{"compound": "Au2SrTe2", "space_group": "I4/mmm", "method": "vdW-DF3-opt2", "formation energy per atom [eV atom⁻¹]": -0.52}
{"compound": "CsO3Cl", "space_group": "R3m", "method": "DFT (PBEsol)", "VRH shear modulus G [GPa]": 8.65, "VRH-averaged elastic modulus E [GPa]": 22.01, "second-order elastic constant C11 [GPa]": 34.35, "second-order elastic constant C12 [GPa]": 12.63, "second-order elastic constant C13 [GPa]": 10.41}
{"compound": "Cu2SiS3", "space_group": "Cmc2_1", "system": "-1% strain applied along the [100] axis", "method": "B3LYP", "average volume per atom [A^3/atom]": 18.7}
{"compound": "Pd2PtSc", "space_group": "P4/mmm", "method": "HSE06 hybrid DFT", "average volume per atom [A^3/atom]": 15.7}
{"compound": "Mg2BaAs2", "space_group": "C2/m", "method": "DFT-LDA", "average volume per atom [A^3/atom]": 25.7}
{"compound": "Pb5SSe2Te2", "space_group": "I4mm", "method": "MACE-MPA-0 (machine-learned potential)", "formation energy per atom [eV atom⁻¹]": -0.48}
{"compound": "KNaBa2Br6", "space_group": "R3", "system": "+1.5% biaxial strain in the (0001) plane, other dimensions held", "method": "r²SCAN+SOC", "energy relative to the unstrained structure [meV/atom]": 2.020, "average in-plane normal stress (+ tensile, − compressive) [GPa]": 0.528}
{"compound": "Ag2PdY3", "space_group": "P4/mmm", "system": "at a pressure of 1 GPa", "method": "PET-MAD-S 1.6 (machine-learned potential)", "average volume per atom [A^3/atom]": 22.8}
{"compound": "In4N2PAs", "space_group": "R3m", "method": "DFT-LDA", "computed band gap Eg [eV]": 0.00}
{"compound": "MgSnO3", "space_group": "Pnma", "method": "r²SCAN+rVV10", "average volume per atom [A^3/atom]": 10.9}
{"compound": "Ag3In2GaO6", "space_group": "C2/m", "method": "r²SCAN+D4", "average volume per atom [A^3/atom]": 13.6}
{"compound": "silicon monotelluride", "space_group": "Cmc2_1", "system": "under biaxial strain of -3% in the (010) plane", "method": "rev-vdW-DF2", "remark": "without LO-TO splitting", "top zone-centre optical mode [cm⁻¹]": 517}
{"compound": "nickel(II) tungstate", "space_group": "P2/c", "system": "under biaxial strain of +3% in the (100) plane", "method": "HISS", "remark": "not the ground state; without LO-TO splitting", "top zone-centre optical mode [cm⁻¹]": 938, "observed": "unstrained NiWO4 (monoclinic wolframite, P2/c): highest zone-centre phonon = 892 cm⁻¹ (single crystal, 300 K, polarized Raman scattering)"}
{"compound": "Al4CuNiIr2", "space_group": "Cmmm", "method": "r2SCAN meta-GGA", "lattice constant a [Å]": 5.912, "cell parameter along the b axis [Å]": 11.81, "c-axis lattice parameter [Å]": 2.954, "density [g/cc]": 9.901, "average nearest-neighbour interatomic distance [Å]": 2.530}
{"compound": "Ga3AgSc2", "space_group": "Pmm2", "system": "at a pressure of 12 GPa", "method": "PET-OMat-S (machine-learned potential)", "average volume per atom [A^3/atom]": 16.4}
{"compound": "Cu2GeS2Te", "space_group": "Imm2", "system": "+2% axial strain along [010] at fixed cross-section", "method": "HSE12s", "computed minimum direct band gap [eV]": 1.343}
{"compound": "Sn2Pb3MgSe6", "space_group": "P3m1", "method": "PET-OMAD-S (machine-learned potential)", "remark": "without LO-TO splitting", "top zone-centre optical mode [cm⁻¹]": 229}
{"compound": "Bi4S4I3Cl", "space_group": "Cm", "system": "constrained to the Bi4Se4I3Cl lattice", "method": "r²SCAN+D3(BJ)", "lowest optical phonon frequency at Γ (imaginary shown as negative) [cm⁻¹]": 12.58}
{"compound": "MgSr2BaO", "space_group": "P4/mmm", "method": "DFT (PBEsol)", "lattice constant a [Å]": 5.129, "c-axis lattice parameter [Å]": 5.760, "density [g/cc]": 3.868, "average nearest-neighbour interatomic distance [Å]": 2.840}
{"compound": "L10 AuCu", "space_group": "P4/mmm", "system": "-2.4% uniaxial strain along [001]", "method": "HSE12", "remark": "without LO-TO splitting", "top zone-centre optical mode [cm⁻¹]": 189}
{"compound": "MgSn2ZnTe4", "space_group": "C2/m", "method": "r2SCAN meta-GGA", "remark": "without LO-TO splitting", "top zone-centre optical mode [cm⁻¹]": 188}
{"compound": "double perovskite LuBa2SbO6", "method": "r2SCAN meta-GGA", "lowest optical phonon frequency at Γ (imaginary shown as negative) [cm⁻¹]": 71.25, "mean clamped-ion dielectric constant": 4.025, "directionally averaged long-wavelength refractive index": 2.006, "optical anisotropy Δn (ne − no)": 0.000}
{"compound": "SnCdLi2Se2Te2", "space_group": "C2", "system": "constrained to the Li2CdGeSe2Te2 lattice", "method": "DFT (PBEsol)", "lowest optical phonon frequency at Γ (imaginary shown as negative) [cm⁻¹]": 36.39}
{"compound": "MgBe5S2Te4", "space_group": "P3m1", "method": "HSE06 hybrid DFT", "computed minimum direct band gap [eV]": 1.802, "orientationally averaged effective hole mass (harmonic average) [m_0]": 0.419}
{"compound": "SrBaRbO6I", "space_group": "R3", "method": "MACE-MPA-0 (machine-learned potential)", "average volume per atom [A^3/atom]": 19.1}
{"compound": "AgMgNaF6", "space_group": "P312", "method": "DFT (PBEsol)", "formation energy per atom [eV atom⁻¹]": -2.18}
{"compound": "Sr4N2BrI", "space_group": "R-3m", "method": "HSE06 hybrid DFT", "formation energy per atom [eV atom⁻¹]": -1.29}
{"compound": "SnCd2SiAsSb3", "space_group": "P1", "method": "HISS", "computed band gap Eg [eV]": 0.92}
{"compound": "MnCo", "space_group": "Pm-3m", "method": "RPA@PBEsol", "remark": "doubtful: it includes the strain energy of another functional's geometry", "formation energy per atom [eV atom⁻¹]": -0.05}
{"compound": "Li2NaTa3O9", "space_group": "P-3m1", "method": "DFT (PBEsol)", "lowest optical phonon frequency at Γ (imaginary shown as negative) [cm⁻¹]": -118.2, "mean clamped-ion dielectric constant": 5.106, "directionally averaged long-wavelength refractive index": 2.260, "optical anisotropy Δn (ne − no)": -0.011}
{"compound": "Pt4Ti2HfP4", "space_group": "I-42m", "method": "PET-MAD-S 1.6 (machine-learned potential)", "bulk modulus K [GPa]": 126}
{"compound": "SnCoLa3", "space_group": "Pm-3m", "system": "under biaxial strain of -0.8% in the (111) plane", "method": "HISS+SOC", "computed band gap Eg [eV]": 0.00}